Simulation summary

ordered Ba$_{0.5}$Ca$_{0.5}$WO$_4$ in I$\bar{4}$ / PET-OMat-S (machine-learned potential) / K$_0$: 61 GPa
SnSi5Ge6 in Pm, C substituting for Ge (site 1 of 6), 1 in 12 / GFN1-xTB (tight binding) / calculated E$_{LUMO}$ − E$_{HOMO}$: 0.000 eV
In1 Sb1 Te3, $\mathrm{Cl_{Te}}$ defect (next to 3 In and 3 Sb) in a sheet, 1 in 12 / PBE+D3(BJ) / electron work function: 4.56 eV
Co1 Ni1 Pt2 in Pmmm, (110) face, 8.6 Å film / PBEsol / specific surface energy: 2.05 J m-2
Cu3Au-type ScPt$_3$, (111) face, 4.6 Å film / AM05 (remark: doubtful: it includes the strain energy of another functional's geometry) / specific surface energy: 2.13 J m-2
ordered Zn$_{0.5}$Cd$_{0.5}$O in P4/mmm / PBE / isotropic shear modulus μ (Hill approximation): 49.01 GPa / Young's modulus (Voigt–Reuss–Hill average): 131.7 GPa / excess enthalpy over a mechanical mixture of Fm$\bar{3}$m CdO and Fm$\bar{3}$m ZnO: 98.87 meV per atom / Poisson's ratio (Hill): 0.344 / longitudinal sound velocity v$_l$ (polycrystalline): 5.336 km/s / transverse sound velocity v$_t$ of the polycrystalline aggregate: 2.603 km/s
MoSeTe in P-3m1, sheet, 3 layers / rev-vdW-DF2 / average distance from each atom to its closest neighbor: 2.610 Å / vertical distance between the top and bottom atoms: 17.06 Å / mean interlayer distance: 6.785 Å
O5 Ta2 in Cmmm, neutral $\mathrm{V_{O}}$ defect (site 1 of 3), under -1% of biaxial strain in the (001) plane, 28-atom cell / LDA (remark: doubtful: the moment doesn't fit the electron count, so bands are partly filled on this k-mesh) / calculated maximum bandgap in the neighbourhood of the Fermi energy: 2.357 eV / calculated E$_{LUMO}$ − E$_{HOMO}$: 0.000 eV [measured: O5 Ta2 (phase not stated): band gap = 4.0 eV (n-type)]
Ga1 Mn2 Si1 in Pmn2$_1$, (100) face, 5.8 Å film / PBE / electron work function: 4.46 eV
Sb4Se3Te3, Cl substituting for Te (site 3 of 3) in a sheet, 1 in 6 / PBEsol / substitutional energy: -0.25 eV
As5 Ga3 In3 P1 in P3m1 / PET-OMat-S (machine-learned potential) / stiffness matrix element C44: 26.25 GPa / Poisson's ratio (Hill): 0.260 / empirical-model Hv: 4.591 GPa
ordered Hf$_{0.8}$Ti$_{0.2}$C in C2/m, (100) face, 4.6 Å film / PBE (remark: doubtful: it includes the strain energy of another functional's geometry) / specific surface energy: 4.28 J m-2
Hf2 S5 Te1 Zr1, two-dimensional structure / r2SCAN / conduction band minimum below the vacuum level: 5.02 eV
LaZnPO in P4/nmm, Bi substituting for Zn, under -2.4% of biaxial strain in the (001) plane (on the ordered crystal's own axes), 1 in 8 / PW91 / calculated maximum bandgap in the neighbourhood of the Fermi energy: 0.340 eV / calculated E$_{LUMO}$ − E$_{HOMO}$: 0.000 eV [measured: undoped LaZnPO (P4/nmm): band gap = 1.5 eV (approximate)]
Hf1 S4 Sn1 in P3m1, $\mathrm{P_{S}}$ defect (site 1 of 4), 1 in 16 / HSEsol / calculated maximum bandgap in the neighbourhood of the Fermi energy: 1.189 eV / calculated E$_{LUMO}$ − E$_{HOMO}$: 0.000 eV
Co3 Ge1 Pt1 Si3 in R3 / MACE-MPA-0 (machine-learned potential) / formation energy: -0.43 eV/atom
WAs in I41md / AM05 (remark: doubtful: it includes the strain energy of another functional's geometry) / formation energy: 0.18 eV/atom
Bi4 Sb2 Te9 in P$\bar{1}$, $\mathrm{Sn_{Sb}}$ defect, 1 in 4 / r2SCAN+rVV10 / unit-cell edge length a: 4.345 Å / lattice parameter b: 10.74 Å / c: 11.52 Å / ⟨d⟩ from the doped site to its 6 NNs: 3.103 Å / change in cell volume per atom: -0.572 %
L12 CoPd$_3$, (111) face, 6.7 Å film / PBE / specific surface energy: 1.36 J m-2
galena (PbS) in Fm$\bar{3}$m, (110) face, 4.2 Å film / HSE06 / conduction band minimum below the vacuum level: 2.83 eV [measured: PbS (Fm-3m): electron affinity = 4.6 eV (300 K)]
Se in P3$_1$21 / AM05 / calculated maximum bandgap in the neighbourhood of the Fermi energy: 0.402 eV / calculated E$_{LUMO}$ − E$_{HOMO}$: 0.402 eV [measured: band gap = 1.86 eV]
Si2 Sn1 in P3m1, (11$\bar{2}$0) face, 4.1 Å film, hydrogen-capped / MACE-MPA-0 (machine-learned potential) / γ (relative to bulk and molecular H$_2$): 0.089 J m-2
ordered In$_{0.25}$Ga$_{0.75}$Se$_{0.75}$S$_{0.25}$ in P3m1, $\mathrm{Cl_{Se}}$ defect (site 3 of 3), 16.7% Cl / PBE+D3(BJ) / ⟨d⟩ from the doped site to its 3 NNs: 2.648 Å / change in cell volume per atom: -1.816 %
Ga1 Hg2 Pb2 Pt1 in R$\bar{3}$m, $\mathrm{Ir_{Pt}}$ defect, 1 in 4 / PBE / substitutional energy: 1.15 eV
Ge2 Pt1, (010) thin film, about 12 Å thick, with Pb for the outermost Ge / PBE / electron work function: 3.92 eV
Bi2 P2 S1 Te2 in P2/m / SevenNet-l3i5 (machine-learned potential) (remark: doubtful: it relaxed to a cell whose proportions differ from the given one's by over 8%) / formation energy: 0.08 eV/atom
defect chalcopyrite ZnAl$_2$Se$_4$ / PBEsol / V/N: 23.5 Å³/atom [measured: volume = 23.58 Å³/atom (diffraction)]
Cu1 In1 P2 Se6 in P$\bar{3}$1c, two-dimensional structure, 2 layers / PBEsol+D3(BJ) / conduction band minimum below the vacuum level: 4.87 eV
Cu2 La1 Si2 in I4/mmm, (100) face, 6.2 Å film / PBE / electron work function: 3.90 eV
La1 Li1 Sb2 in P4/nmm, $\mathrm{Ca_{La}}$ defect, 1 in 8 / RPBE (remark: doubtful: it includes the strain energy of another functional's geometry) / substitutional energy: 1.12 eV
ordered Ga$_{0.6}$Al$_{0.4}$P in Cm, $\mathrm{Ge_{P}}$ defect (site 4 of 5), 1 in 15 / r2SCAN (remark: doubtful: it includes the strain energy of another functional's geometry) / substitutional energy: 2.49 eV
MgCdZnHgTe4 in Aem2 / r2SCAN / theoretical density: 5.721 g/cm3 / average distance from each atom to its closest neighbor: 2.719 Å / unit-cell edge length a: 9.087 Å / lattice parameter b: 9.097 Å / c: 12.82 Å / average bond length from Hg to its 4 closest atoms: 2.858 Å